Q: What does DFT (r2SCAN) give for trigonal AlGa₅N₄Sb₂ (P3m1, trigonal) (remark: without LO-TO splitting)?
A: The highest-frequency Γ mode without LO–TO splitting is 686 cm-1.

Q: What does PET-MAD-S 1.6 (machine-learned potential) give for tetragonal Au₅ZrP (P4/mmm, tetragonal) (remark: without LO-TO splitting)?
A: The highest-frequency Γ mode without LO–TO splitting is 177 cm-1.

Q: What does PBEsol+D3(BJ) give for zinc-blende GaN (remark: without LO-TO splitting)?
A: The highest-frequency Γ mode without LO–TO splitting is 551 cm-1.
In experiments on it, the highest zone-centre phonon is 552 cm⁻¹.

Q: What does DFT (r2SCAN) give for cubic TiZn₆O₈ (Fm-3m, cubic) (remark: without LO-TO splitting)?
A: The highest-frequency Γ mode without LO–TO splitting is 631 cm-1.

Task: estimate the PET-MAD-S 1.6 (machine-learned potential) result for tetragonal Ga₃ZnCa (I-4m2, tetragonal) (remark: without LO-TO splitting).
Answer: highest-frequency Γ mode without LO–TO splitting 245 cm-1

Task: estimate the hybrid DFT (HSE06) result for rhombohedral W₄Ta (R-3m, rhombohedral) (remark: without LO-TO splitting).
Answer: highest-frequency Γ mode without LO–TO splitting 207 cm-1

Task: estimate the DFT (PBEsol) result for MgScGe2 (P4/mmm) (remark: without LO-TO splitting).
Answer: highest-frequency Γ mode without LO–TO splitting 277 cm-1

Q: What does DFT (r2SCAN) give for L11 CuPt (R-3m, rhombohedral) (biaxially strained by +4.5% in the (11-20) plane, cell otherwise fixed) (remark: without LO-TO splitting)?
A: The highest-frequency Γ mode without LO–TO splitting is 175 cm-1.

Task: estimate the PET-OMAD-S (machine-learned potential) result for triclinic ZnMg₅S₂Se₂Te₂ (P1, triclinic) (remark: without LO-TO splitting).
Answer: highest-frequency Γ mode without LO–TO splitting 333 cm-1

Q: What does hybrid DFT (HSE06) give for A15 Fe (+2.4% isotropic strain within the (001) plane) (remark: without LO-TO splitting)?
A: The highest-frequency Γ mode without LO–TO splitting is 383 cm-1.

Task: estimate the rev-vdW-DF2 result for tetragonal CuIr₂Hf (P4/mmm, tetragonal) (remark: without LO-TO splitting).
Answer: highest-frequency Γ mode without LO–TO splitting 191 cm-1

Task: estimate the DFT (r2SCAN) result for trigonal HgMn₂Mg₃Se₆ (P3m1, trigonal) (remark: not the ground state; without LO-TO splitting).
Answer: highest-frequency Γ mode without LO–TO splitting 318 cm-1

Task: estimate the DFT (LDA) result for CaZnSn (P63mc) (at 0.5 GPa) (remark: without LO-TO splitting).
Answer: highest-frequency Γ mode without LO–TO splitting 235 cm-1

Q: What does r2SCAN+D3(BJ) give for tetragonal scheelite VBiO₄ (ε_[001] = -1%, uniaxial) (remark: without LO-TO splitting)?
A: The highest-frequency Γ mode without LO–TO splitting is 829 cm-1.
In the lab, unstrained VBiO4 (monoclinic, C2/c) shows a highest zone-centre phonon of 825 cm⁻¹ (powder, Raman spectroscopy).

Task: estimate the SevenNet-l3i5 (machine-learned potential) result for hexagonal ZrMgSe₂ (P6₃/mmc, hexagonal) (remark: without LO-TO splitting).
Answer: highest-frequency Γ mode without LO–TO splitting 255 cm-1

Task: estimate the PET-OMat-S (machine-learned potential) result for orthorhombic NbRuCN (Amm2, orthorhombic) (remark: without LO-TO splitting).
Answer: highest-frequency Γ mode without LO–TO splitting 658 cm-1

Task: estimate the SevenNet-0 (machine-learned potential) result for tetragonal GaAu₂BaGe (I-4m2, tetragonal) (biaxially strained by -2.25% in the (110) plane, cell otherwise fixed) (remark: without LO-TO splitting).
Answer: highest-frequency Γ mode without LO–TO splitting 158 cm-1

Task: estimate the rVV10 result for SnSTe (C2/m) (remark: without LO-TO splitting).
Answer: highest-frequency Γ mode without LO–TO splitting 255 cm-1

Task: estimate the WC result for β-MgAgSb (P4/nmm) (remark: without LO-TO splitting).
Answer: highest-frequency Γ mode without LO–TO splitting 221 cm-1

Q: What does DFT (r2SCAN) give for triclinic BeNa₂GeSe₃S (P1, triclinic) (-0.75% isotropic strain within the (001) plane) (remark: without LO-TO splitting)?
A: The highest-frequency Γ mode without LO–TO splitting is 529 cm-1.

Task: estimate the DFT (r2SCAN) result for rhombohedral Zn₂KBO₃Cl₂ (R32, rhombohedral) (remark: without LO-TO splitting).
Answer: highest-frequency Γ mode without LO–TO splitting 1269 cm-1

Q: What does optB88-vdW give for cubic Si₄GeC₃ (P-43m, cubic) (-1.6% isotropic strain within the (001) plane) (remark: doubtful: the result may have an error that comes from the set-up or the analysis; without LO-TO splitting)?
A: The highest-frequency Γ mode without LO–TO splitting is 685 cm-1.

Q: What does HSE12 give for tetragonal AlIr₂Sr₂Si (P4mm, tetragonal) (-1.5% isotropic strain within the (001) plane) (remark: without LO-TO splitting)?
A: The highest-frequency Γ mode without LO–TO splitting is 384 cm-1.

Task: estimate the PET-OMAD-S (machine-learned potential) result for cubic SrBa₂SeO₆ (Fm-3m, cubic) (remark: without LO-TO splitting).
Answer: highest-frequency Γ mode without LO–TO splitting 712 cm-1